| Crystal | Symmetry | System | Method | Remark | Result | lab value |
|---|---|---|---|---|---|---|
| Al₃NP₂ | P3m1, No. 156 | neutral antisite phosphorus on the aluminum sublattice (P_Al) (site 1 of 6), 48-atom cell | r²SCAN | doubtful | net spin moment of the cell 0.126 μB; largest spin moment on one atom 0.032 μB | - |
| Ti-Rh-Ag compound Ti₄RhAg | - | film with its surfaces parallel to the (110) planes, about 8 Å thick | GGA-PBEsol | doubtful: the cells may be in different spin or electronic states, so their differences needn't come from the stated change | density of states within about 0.2 eV of the Fermi level 1.265 states/eV per atom | - |
| palladium(II) sulfide (PdS) | P-3m1, No. 164 | under +2% of biaxial strain in the (0001) plane | GGA-PBEsol | - | lattice constant a 3.658 Å; lattice constant c 5.534 Å | - |
| Zr-Ti-Al compound ZrTi₂Al₅ | I4/mmm, No. 139 | tin substituting for aluminum (Sn_Al) (next to 8 Al and 4 Zr), 1 in 25 | HSE | - | density of states within about 0.4 eV of the Fermi level 0.367 states/eV per atom | - |
| SnSi6C2Ge5 | P1 | - | GGA-PBEsol | - | density of states within about 0.4 eV of the Fermi level 0.112 states/eV per atom | - |
| Pd-Ag compound PdAg₂ | Pnma, No. 62 | (100)-oriented surface, 11.5 Å film | HSE | doubtful: it includes the strain energy of another functional's geometry | surface energy 1.1 J/m² | - |
| cesium silver fluoride (Cs₃AgF₄) | Immm, No. 71 | neutral cesium vacancy defect (Vac_Cs) (8-fold site), 32-atom cell | r2SCAN+D3(BJ)-ATM | - | computed widest gap near the Fermi level 2.692 eV; computed gap between filled and empty levels 0.000 eV | - |
| germanium monoselenide (GeSe) | R-3m, No. 166 | 2D slab, 4 layers | MVS | - | ionization energy 4.3 eV | GeSe (orthorhombic (GeS-type, Pnma)): ionisation energy = 5.47 eV (photoemission) |